{"formula": "ordered Hf₀.₅Ti₀.₅O₂", "sg": "P2₁2₁2", "xc": "TPSS", "remark": "doubtful: it includes the strain energy of another functional's geometry", "E_form [eV per atom]": -3.29, "measured": "HfTiO4 (orthorhombic alpha-PbO2 type, disordered, Pbcn): formation enthalpy -2034 kJ/mol (powder, 298 K, oxide-melt solution calorimetry with tabulated oxide enthalpies)"}
{"formula": "Ti₂LaKO₆", "sg": "I4̄2m", "xc": "SevenNet-l3i5 (machine-learned potential)", "E_form [eV per atom]": -3.01}
{"formula": "ordered Si₀.₅Ge₀.₅O₂", "sg": "Pnc2", "xc": "PBEsol+D3(BJ)", "remark": "doubtful: it includes the strain energy of another functional's geometry", "E_form [eV per atom]": -2.31}
{"formula": "CdHgCl4", "sg": "C2/m", "xc": "PBE+D3(BJ)", "E_form [eV per atom]": -0.96}
{"formula": "PbAu₂Ca₂", "sg": "P4/mbm", "xc": "GGA-PBEsol", "E_form [eV per atom]": -0.70}
{"formula": "InAgNi", "sg": "P3m1", "xc": "LDA", "remark": "doubtful: it includes the strain energy of another functional's geometry", "E_form [eV per atom]": 0.03}
{"formula": "laffittite (HgAgAsS₃)", "xc": "r2SCAN+D3(BJ)", "remark": "doubtful: it includes the strain energy of another functional's geometry", "E_form [eV per atom]": -0.26}
{"formula": "ordered CuIn₀.₅Al₀.₅O₂", "sg": "C2/m", "xc": "WC", "remark": "doubtful: it includes the strain energy of another functional's geometry", "E_form [eV per atom]": -1.56}